Within r2SCAN+rVV10, LiSbS2 (space group Pna2_1, No. 33) is found to have a formation energy of -0.78 eV/atom.

MgHgIn (space group P4mm, No. 99) was studied in r²SCAN, where its calculated band gap equals 0.00 eV.

Within HSE, Li2BiSeBr3 (space group P3m1) is found to have a calculated least direct gap of 2.15 eV.

YRe2AlC (space group Cmcm, No. 63) was studied in r²SCAN, where its share of sunlight that a flat surface absorbs equals 44 %, its plasmonic quality −ε1/ε2 at 532 nm equals 0.00, its reflectance at 532 nm equals 47 %, its transmittance of daylight through a film 10 nm thick equals 29 %, its contrast of the reflectance between polarisations at 532 nm equals 6 points and its ratio of the second-greatest to the greatest of the three principal plasma energies equals 0.75.

Within r2SCAN+rVV10, NaSnP (space group R3m, No. 160) is found to have an energy above competing phases of 26 meV/atom.

Within r2SCAN, from the optical spectrum, HfTe3 (space group C2/m, No. 12) is found to have a plasma energy of the free electrons of 3.71 eV.

Within PBEsol, at 300 K with vibrations, sphalerite ZnSe is found to have a volume at 300 K with vibrations by PBEsol of 22.54 Å³ per atom. As measured, it has a volume of 22.55 Å³/atom (diffraction).

Hg8Sb3O4F15 (space group P-1, No. 2) was studied in r2SCAN with independent particles and HSE06's gap, at 589 nm, where its birefringence at 589 nm, if that lies below the direct gap equals 0.422 and its refractive index at 589 nm, if that lies below the direct gap equals 1.95.